First-principles data

## triclinic FeTiO$_3$ (P$\bar{1}$)
r2SCAN+U results
site magnetic moment (max.): 3.42 μB
saturation magnetisation μ_0M_s: 0.00 T
magnetic energy difference ΔE = E$_{other}$ − E$_{FM}$ (lowest-energy other order): -3 meV per magnetic atom
measured: FeTiO3 (ilmenite, R-3): ordered moment = 4 μB (for Fe)

## MgAl2S4 (Fd-3m)
DFT-r2SCAN results
calculated bandgap energy: 3.00 eV
measured: MgAl2S4 (Pnma): band gap = 4.33 eV (single crystal, 13 K, optical absorption)